Calculated properties

crystal & symmetry & system & theory & remark & formation energy [eV/atom] & measured \\
\hline
Co6AlGa & P4/mmm & 1 + 1 superlattice & MACE-MPA-0 (machine-learned potential) & - & -0.2 & - \\
Ag₈InSbBi₂ & P-4m2, tetragonal & 1/1 superlattice & AM05 & doubtful: it includes the strain energy of another functional's geometry & 0.1 & - \\
FrZnAs & P-6m2, hexagonal & - & r2SCAN+SOC & - & -0.5 & - \\
MoWB2O8 & P-4 & 1 + 1 superlattice & DFT-PBEsol & - & -2.0 & - \\
SrMgBi & I4/mmm, tetragonal & - & SOGGA & - & -0.6 & - \\
HfZrIr₃Ni₃ & Pmmm, orthorhombic & 2/2 superlattice & MACE-MPA-0 (machine-learned potential) & - & -0.6 & - \\
In₂AsP & Cm, monoclinic & - & PET-OMat-S (machine-learned potential) & - & -0.2 & - \\
GdNiSn & P6₃/mmc, hexagonal & - & DFT (r2SCAN) & doubtful: it includes the strain energy of another functional's geometry & -0.6 & - \\
tetragonal barium tungsten oxide & - & - & DFT (r2SCAN) & - & -2.9 & formation enthalpy = -402 kcal/mol, or -2.91 eV/atom (298 K) \\
Cu₂Zn₂Ge & P-3m1, trigonal & - & DFT-PBEsol & - & 0.0 & - \\
MgCu₂SnSe₄ & P-42m, tetragonal & - & MACE-MPA-0 (machine-learned potential) & - & -0.5 & - \\
TaMoRhCu₅ & Amm2, orthorhombic & 1/1 superlattice & DFT-PBEsol & - & 0.1 & - \\
AISe (AgInSe₂) & Pmn2₁, orthorhombic & - & LAK & doubtful: it includes the strain energy of another functional's geometry & -0.5 & AgInSe2 (I-42d): formation enthalpy = -241.8 kJ/mol \\
BaSrGaNbO₆ & R-3m, rhombohedral & 2/2 superlattice & DFT-PBEsol & - & -2.8 & - \\
Y₂CuAgO₄ & P-6m2, hexagonal & 1/1 superlattice & BEEF-vdW & - & -2.4 & - \\
full-Heusler MnCo₂Sn & - & - & SOGGA & - & -0.2 & formation enthalpy = -62.41 kJ/mol (powder, 298 K, high-temperature direct synthesis calorimetry) \\
disodium metasilicate (Na₂SiO₃) & Cmc2₁, orthorhombic & - & r2SCAN+rVV10 & - & -2.6 & formation enthalpy = -1563.1 kJ/mol (298 K) \\
Cs₂Tl₂NiPdSe₄ & Pmn2₁, orthorhombic & 2/2 superlattice & MACE-MPA-0+D3(BJ) (machine-learned potential) & - & -0.6 & - \\
NbIr₃ & P6₃/mmc, hexagonal & - & LAK & doubtful: it includes the strain energy of another functional's geometry & -0.7 & - \\
ZnSnAsP & I2₁2₁2₁, orthorhombic & 1/1 superlattice & DFT-PBEsol & - & -0.2 & - \\
Ag2ScAlO4 & P2/m & 3 + 3 superlattice & hybrid DFT (HSE06) & - & -2.2 & - \\
Ag₂AlFeCl₆I₂ & P1, triclinic & 1/1 superlattice & DFT (r2SCAN) & - & -1.0 & - \\
ZrSnSi₂O₈ & I-4, tetragonal & 1/1 superlattice & AM05 & - & -2.6 & - \\
CdSiAsP & P-4, tetragonal & 2/2 superlattice & DFT-PBEsol & - & -0.1 & - \\
NbAu₄Ag & P4/mmm, tetragonal & - & DFT (r2SCAN) & - & -0.1 & - \\
MgCu₂SnTe₄ & P-42m, tetragonal & - & DFT-PBEsol & - & -0.3 & - \\
RuWO4 & P-421m & 2 + 2 superlattice & SCAN & - & -1.8 & - \\
TiNiGeSi & Pm & - & DFT-PBEsol & - & -0.5 & - \\
PtPdSi & P4/nmm & - & DFT (LDA) & doubtful: it includes the strain energy of another functional's geometry & -0.6 & - \\
L12 NbCo3 & Pm-3m & - & DFT-PBEsol & - & -0.2 & NbCo3 (phase not stated): formation enthalpy = -14.1 kcal/mol, or -0.153 eV/atom (298 K) \\
Y₃Sc₃Zn₂N₂ & R-3m, rhombohedral & 1/1 superlattice & hybrid DFT (HSE06) & doubtful: it includes the strain energy of another functional's geometry & -1.0 & - \\
SrLiBiTe₃ & P2₁/m, monoclinic & - & DFT (r2SCAN) & - & -1.0 & - \\